According to DFT-PBEsol, PbSnSeS (space group Pmm2, No. 25) ((100)-plane biaxial strain: +1%) (remark: without LO-TO splitting) has a maximum zone-center phonon frequency (no LO-TO splitting) of 200 cm⁻¹.

According to rVV10, Sn$_2$Ge$_2$SSe$_3$ (space group Pm, No. 6) has a mean atomic volume of 26.2 Å³/atom.

According to BEEF-vdW, orthorhombic diantimony triselenide (space group Pnma, No. 62) has a mean atomic volume of 30.5 Å³/atom. As measured, it has a volume of 26.92 Å³/atom (diffraction).

At the DFT (r2SCAN) level, AlB$_3$N$_4$ (space group P$\bar{4}$m2, No. 115) shows a lattice parameter a of 2.671 Å, a unit-cell parameter c of 7.766 Å, a ρ$_{calc}$ of 3.461 g/cc, a mean distance to the closest neighbouring atom of 1.626 Å, a minimum first-shell coordination distance d$_{min}$ of B of 1.598 Å and a longest B bond length in the first coordination shell of 1.606 Å.